DFT results

According to r²SCAN+D4, rhombohedral MgTe [R$\bar{3}$m] ([11$\bar{2}$0] axis strained uniaxially by -1%) has a theoretical E$_{g}$ (direct) of 2.865 eV. Experimentally, unstrained MgTe (F-43m) has a band gap of 3.5 eV (quoted in the Experimental column of Table 1).
According to GFN1-xTB (tight binding), orthorhombic GaAl$_{2}$BAs$_{4}$ [Amm2] has an elastic Debye temperature θ$_{D}$ of 330.6 K.
According to PBEsol, rhombohedral SrCu$_{4}$Sb$_{2}$ [R$\bar{3}$m] has a theoretical energy gap of 0.00 eV.
At the rVV10 level, FeF4 [Cmmm] (-0.75% uniaxial strain along [100]) (remark: not the ground state) shows a volume per atom of 12.6 Å³/atom.
At the HSE06 level, monoclinic Ga$_{2}$Al$_{2}$P$_{3}$Sb [C2] (at 6 GPa) shows a cell parameter a of 12.30 Å, a lattice parameter b of 5.517 Å, a c lattice constant of 5.517 Å, a crystal density of 4.048 g/cm^3, a mean nearest-neighbour distance of 2.352 Å and a distance from antimony to the closest atom in its first coordination shell of 2.541 Å.
According to PET-OMAD-S (machine-learned potential), cubic Ba$_{2}$CuIn [Fm$\bar{3}$m] has a v$_{L}$ (polycrystal) of 2.369 km/s, a transverse sound velocity v$_{t}$ of the polycrystalline aggregate of 0.981 km/s and an elastic Debye temperature θ$_{D}$ of 102.6 K.
According to PBEsol, orthorhombic Ti3CuB4 [Pmmm] has a density of electronic states g(E) within roughly 0.2 eV on either side of the Fermi level of 0.362 states/eV per atom, a Voigt–Reuss–Hill shear modulus of 183.3 GPa, a VRH Young's modulus of 430.5 GPa, a Poisson's ratio (Voigt–Reuss–Hill average) of 0.174, a v$_{L}$ (polycrystal) of 9.331 km/s and a transverse sound velocity v$_{t}$ of the polycrystalline aggregate of 5.860 km/s.
According to HSE06, 6H-SiC [P63mc] (+2% biaxial strain in the (11-20) plane) has a theoretical E$_{g}$ (direct) of 4.003 eV. Experimentally, unstrained SiC (3C, F-43m) has a smallest direct gap of 6.0 eV (298 K).